SrCu2O2 (space group I41/amd), +1.6% biaxial strain in the (001) plane by GGA-PBE → static dielectric constant ε0 20.1
ordered W0.75Mo0.25Se2 (space group Imm2) by PBE+D3(BJ) (remark: doubtful) → average electron effective mass 0.49 m₀
stannite copper zinc germanium selenide, under an applied pressure of 2 GPa by GGA-PBEsol → calculated band-gap energy 0.00 eV [expt.: Cu2ZnGeSe4 (I-4) at ambient pressure: band gap 1.38 eV (powder, diffuse reflectance)]
TaPtAl2 (space group Pmc2_1) by GGA-PBEsol → V/N 15.6 Å^3/atom
Cu3Au-type ZrIr3 by SCAN → V/N 15.0 Å^3/atom [expt.: volume 15.33 Å³/atom (diffraction)]
Sr2FeTaO6 (space group P4/mmm) by GGA-PBEsol → density of states within about 0.2 eV of the Fermi energy 0.268 states/eV per atom, spin polarisation near the Fermi level -42.89 %, highest spin magnetic moment among all atomic sites 3.027 μ_B
ordered Sn0.5Ge0.5O (space group P4/nmm) by LDA (remark: doubtful: it includes the strain energy of another functional's geometry) → formation enthalpy -1.44 eV atom⁻¹
InGaO3 (space group R-3) by GGA-PBE → unit-cell edge length a 5.293 angstrom, unit cell dimension c 14.27 angstrom, mass density 6.692 g/cm^3, avg. NN distance rNN 2.009 angstrom
GaAl2P3 (space group Imm2) by GGA-PBE (remark: doubtful: it includes the strain energy of another functional's geometry) → formation enthalpy -0.55 eV atom⁻¹
ordered K0.6Na0.4Cl (space group Immm), ε_[010] = +0.5%, uniaxial by GGA-PBE → V/N 29.0 Å^3/atom
LiPS3 (space group C2/m) by PET-OMat-S (machine-learned potential) → formation enthalpy -0.59 eV atom⁻¹
Mg2HgS2Se (space group P3m1) by TPSS → calculated band-gap energy 0.79 eV